{"compound": "CdS (cadmium sulphide)", "space_group": "P4₂/mnm", "method": "PET-MAD-S 1.6 (machine-learned potential)", "V/N [Å3/atom]": 26.5, "measured": "CdS (F-43m): volume 24.81 Å³/atom (diffraction)"}
{"compound": "BaAuZn₂Si", "space_group": "I4mm", "method": "HSE06", "minimum optical phonon frequency ω_min at the Γ point (imaginary modes negative) [1/cm]": 85.04}
{"compound": "ordered Ta₁.₅Nb₀.₅Mn", "space_group": "Fmm2", "method": "r²SCAN", "V/N [Å3/atom]": 15.8}
{"compound": "In₆N₃PAs₂", "space_group": "P31m", "method": "r2SCAN+D3(BJ)-ATM", "N(E) within ~0.4 eV of E_F [states/eV per atom]": 0.125}